First-principles data

[DFT (LDA)] TaVS5 (Pm), at 2.5 GPa: theoretical band gap = 0.00 eV
[DFT (PBE)] HfPtSe4 (P2/m, no. 10), -2% biaxial strain in the (100) plane: theoretical band gap = 0.00 eV
[PW91] Sn4CuAu3 (P-3m1, no. 164), +2% biaxial strain in the (0001) plane, other dimensions held: theoretical band gap = 0.00 eV
[DFT (PBE)] Al3As2Sb (I-4m2, no. 119): theoretical band gap = 1.09 eV
[DFT (PBEsol)] ScBiMn2O6 (R3), +2.4% uniaxial strain along [0001] (remark: doubtful: the gap is so narrow that the bands may be crossed or inverted): theoretical band gap = 0.08 eV
[DFT (r2SCAN)] Ge2Si5C5 (Cm, no. 8), at 16 GPa: theoretical band gap = 0.00 eV
[DFT (PBE)] WMo3N2 (P-4m2, no. 115), P-4m2 order with 33% unlike pairs: theoretical band gap = 0.00 eV
[DFT (PBE)] Pb2ZrTiO4S2 (I4mm, no. 107): theoretical band gap = 1.27 eV
[DFT (PBEsol)] NaLaMn2O6 (P4/mmm, no. 123) (remark: not the ground state): theoretical band gap = 0.00 eV
[HSE06@PBE] GaAl3As4 (Amm2, no. 38): theoretical band gap = 1.88 eV [measured: Ga0.25Al0.75As (alloy, F-43m): band gap 2.0 eV (300 K, indirect, Schottky barrier photoresponse)]
[GW (G0W0 from PBE)] HfSnSe4 (P-3m1, no. 164): theoretical band gap = 0.86 eV
[DFT (PBEsol)] Ga5AlAs6 (Cm, no. 8): theoretical band gap = 0.56 eV
[HSE06@PBE] Li4SiGeO6 (Cm, no. 8), +1.2% uniaxial strain along [001]: theoretical band gap = 6.07 eV
[HSEsol] tetragonal barium titanate: theoretical band gap = 3.23 eV [measured: band gap 3.1 eV (single crystal)]
[optB86b-vdW] WP2 (C2/m): theoretical band gap = 0.00 eV [measured: WP2 (Cmc21): band gap 0 eV (a metal, no gap)]
[DFT (PBEsol)] Nb6AlSb (Pm-3, no. 200), +1% uniaxial strain along [111]: theoretical band gap = 0.00 eV